{"formula": "EuTe (europium telluride)", "sg": "Fm-3m", "case": "+2% uniaxial strain along [111]", "xc": "DFT (PBEsol)", "total magnetic moment per atom [Bohr magnetons per atom]": 3.49}
{"formula": "FePdNi2", "sg": "R3m", "case": "-3% uniaxial strain along [0001], other dimensions held", "xc": "DFT (PBEsol)", "total magnetic moment per atom [Bohr magnetons per atom]": 1.04}
{"formula": "NbCo2Ge", "sg": "Fm-3m", "case": "at 8 GPa", "xc": "WC", "total magnetic moment per atom [Bohr magnetons per atom]": 0.40}
{"formula": "Ba4V6MoO16", "sg": "Fmm2", "xc": "PBE+U", "total magnetic moment per atom [Bohr magnetons per atom]": 0.00}
{"formula": "TaNbCo4", "sg": "F-43m", "case": "-1.6% uniaxial strain along [001]", "xc": "DFT (PBE)", "total magnetic moment per atom [Bohr magnetons per atom]": 0.16}
{"formula": "FeCl2", "sg": "C2/m", "case": "+3% biaxial strain in the (001) plane", "experiment": "unstrained FeCl2 (R-3m): saturation moment per atom = 1.467 μB (single crystal, in a saturating field, 4.2 K, saturation magnetisation above the metamagnetic transition)", "xc": "rSCAN", "remark": "not the ground state", "total magnetic moment per atom [Bohr magnetons per atom]": 0.00}
{"formula": "MnPS3 (manganese phosphorus trisulfide)", "sg": "C2/m", "case": "+2.4% biaxial strain in the (001) plane, other dimensions held", "xc": "DFT (PBE)", "total magnetic moment per atom [Bohr magnetons per atom]": 0.00}
{"formula": "CrMoO6", "sg": "P4/mmm", "case": "on the lattice of WMoO6", "xc": "DFT (PBE)", "total magnetic moment per atom [Bohr magnetons per atom]": 0.04}
{"formula": "FeCo2Pd", "sg": "P4mm", "xc": "LDA (VWN)", "total magnetic moment per atom [Bohr magnetons per atom]": 1.60}
{"formula": "WReS2Se2", "sg": "P-6m2", "xc": "PBE+D3(BJ)", "total magnetic moment per atom [Bohr magnetons per atom]": 0.07}
{"formula": "MoReS2Se2", "sg": "P-6m2", "xc": "PBE+D3(BJ)", "total magnetic moment per atom [Bohr magnetons per atom]": 0.08}
{"formula": "TiNbO4", "sg": "I-4m2", "case": "+0.8% uniaxial strain along [110]", "xc": "DFT (r2SCAN)", "total magnetic moment per atom [Bohr magnetons per atom]": 0.13}
{"formula": "B2 MnZn", "case": "+1.6% biaxial strain in the (001) plane, other dimensions held", "xc": "RPBE", "total magnetic moment per atom [Bohr magnetons per atom]": 0.00}
{"formula": "Ti5Co11", "sg": "P4mm", "case": "-0.8% biaxial strain in the (100) plane", "xc": "DFT (PBEsol)", "total magnetic moment per atom [Bohr magnetons per atom]": 0.40}
{"formula": "Mg4V2O9", "sg": "P-3c1", "xc": "DFT (r2SCAN)", "total magnetic moment per atom [Bohr magnetons per atom]": 0.00}
{"formula": "FePO4", "sg": "P6422", "xc": "DFT (r2SCAN)", "remark": "not the ground state", "total magnetic moment per atom [Bohr magnetons per atom]": 0.83}
{"formula": "TiYSc2O6", "sg": "R32", "case": "at 10 GPa", "xc": "DFT (PBE)", "total magnetic moment per atom [Bohr magnetons per atom]": 0.10}
{"formula": "NiO (nickel oxide)", "case": "ultrathin sheet", "xc": "hybrid DFT (HSE06)", "total magnetic moment per atom [Bohr magnetons per atom]": 0.72}
{"formula": "NbTi3O8", "sg": "C222", "case": "+1% biaxial strain in the (001) plane, other dimensions held", "xc": "DFT (PBE)", "total magnetic moment per atom [Bohr magnetons per atom]": 0.04}
{"formula": "MnFePtNi9", "sg": "P4mm", "case": "-0.8% biaxial strain in the (110) plane", "xc": "DFT (PBE)", "total magnetic moment per atom [Bohr magnetons per atom]": 0.99}
{"formula": "VNbO4", "sg": "Cmmm", "case": "spins alternating (110) planes", "xc": "HSE03", "total magnetic moment per atom [Bohr magnetons per atom]": 0.00}
{"formula": "FeCoPt", "sg": "P3m1", "xc": "DFT-LDA", "total magnetic moment per atom [Bohr magnetons per atom]": 1.53}
{"formula": "YCrO3 (yttrium chromite)", "sg": "Pnma", "case": "-1% biaxial strain in the (100) plane", "xc": "revTPSS", "remark": "not the ground state", "total magnetic moment per atom [Bohr magnetons per atom]": 0.60}
{"formula": "PtFe3", "sg": "P4/mmm", "case": "on the lattice of MnFe3", "experiment": "unstrained PtFe3 (Cu3Au (L1_2) type, ordered, Pm-3m): saturation moment per atom = 2.2 μB (extrapolated to 0 K, magnetization)", "xc": "PW91", "total magnetic moment per atom [Bohr magnetons per atom]": 1.64}